Simulation summary

Q: What does HSE06 give for zinc-blende SiGe (F-43m)?
A: The theoretical largest gap near EF is 1.118 eV and the theoretical electronic gap between occupied and empty levels is 1.118 eV.
Measurements on Si0.5Ge0.5 (alloy, amorphous) find an optical gap of 1.45 eV (film, hydrogenated a-Si,Ge:H, about 50 at.% Ge, glow discharge, Tauc plot).

Q: What does PBEsol give for V_Sr^{0} in Sr2MgIr3Sb4 (P-4m2) (30-site supercell)?
A: The DOS within ~0.4 eV of EF is 0.571 states/eV per atom.

Q: What does PBEsol give for Rb2CdFCl3 (Immm)?
A: The volume is 27.0 Å3/atom.

Q: What does optB86b-vdW give for Li_i^{0} in CsNaPb2Br6 (R3) (30-atom host supercell, chemical potentials taken from the elemental phases) (remark: doubtful: it includes the strain energy of another functional's geometry)?
A: The ΔEf is -0.56 eV.

Task: estimate the HSE06 result for the (110) face of TiRuRhZn (F-43m) (film thickness 10.6 Å).
Answer: work function φ 4.46 eV

Q: What does HSE06 give for the (100) face of GaAl2PSb2 (Imm2) (film thickness 8.4 Å)?
A: The VBM depth below vacuum is 5.50 eV.

Task: estimate the PBEsol result for V_Ga^{0} (5-fold site) in CaZnGa3 (I-4m2) (25-atom host supercell, chemical potentials taken from the elemental phases).
Answer: ΔEf 1.10 eV

Q: What does PET-MAD-S 1.6 (machine-learned potential) give for Sn_Sb in La2YSb2 (P4/mbm) (1 of 16 replaced)?
A: The substitutional energy is 0.84 eV.

Task: estimate the N12 result for a sheet of Ac2SiBr2.
Answer: VBM depth below vacuum 4.52 eV

Q: What does HSE06 give for Fr3Cu3As2 (R-3m)?
A: The theoretical largest gap near EF is 1.847 eV and the theoretical electronic gap between occupied and empty levels is 1.847 eV.

Q: What does HSE06 give for Ni5GaBi (P4/mmm)?
A: The DOS within ~0.4 eV of EF is 0.270 states/eV per atom.

Task: estimate the LDA result for nickel chloride (P63mc).
Answer: largest single-site spin moment (m_max) 1.412 Bohr magnetons
As measured, NiCl2 (R-3m) has an ordered moment of 2.11 μB (for Ni).

Q: What does TM give for Au5Ag2 (C2/c) (remark: doubtful: it includes the strain energy of another functional's geometry)?
A: The ΔHf is -0.03 eV/atom.

Task: estimate the LDA result for MgCdZnSe3 (P63mc) (remark: doubtful: it includes the strain energy of another functional's geometry).
Answer: ΔHf -0.77 eV/atom

Task: estimate the PBEsol result for a (100) film of LaAuGaAl2 (about 9 Å thick ({100} on the underlying tetragonal axes), with Zn for the outermost Al).
Answer: mean nearest-neighbour distance 2.669 Å, vertical height h between the lowest and highest atoms 6.615 Å and distance from a substituted site to the nearest host atom in the film 2.573 Å

Q: What does HSE06 give for Al_Zr^{0} in Zr2Co2Al (P4/mbm) (30-site supercell)?
A: The DOS within ~0.4 eV of EF is 0.588 states/eV per atom.

Q: What does PBEsol give for the (11-20) face of SrMgAuAg (R3m) (film thickness 14.0 Å)?
A: The work function φ is 3.51 eV.

Q: What does HSE06 give for the (001) face of KGaH2 (Cmcm) (film thickness 13.5 Å)?
A: The theoretical Eg^dir is 0.565 eV.

Q: What does rev-vdW-DF2 give for the (100) face of BaPtGa (P4/nmm) (film thickness 11.6 Å)?
A: The work function φ is 2.99 eV.

Q: What does r2SCAN give for C_N in Ti3Ga2N (P4132) (1 of 4 replaced)?
A: The a is 6.854 Å, the average distance from the dopant site to its 6 nearest neighbors is 2.154 Å and the atomic volume change ΔΩ/Ω0 is 0.855 %.

Q: What does PBEsol give for Mg_Pt^{0} in SrMgPt2Sn (I-4m2) (25-atom host supercell, chemical potentials taken from the elemental phases)?
A: The ΔEf is 1.62 eV.

Q: What does r2SCAN give for a neutral Ta interstitial in Cu3TaS3Te (R3m) (32-atom cell)?
A: The largest host-atom relaxation distance is 0.617 Å.

Q: What does r2SCAN+D3(BJ)-ATM give for V_K^{0} in KAgO2 (Pmmm) (32-site supercell)?
A: The theoretical largest gap near EF is 0.933 eV and the theoretical electronic gap between occupied and empty levels is 0.000 eV.

Q: What does HSE06 give for the (11-20) face of WC-type ZrSe (P-6m2) (film thickness 15.9 Å)?
A: The VBM depth below vacuum is 3.45 eV.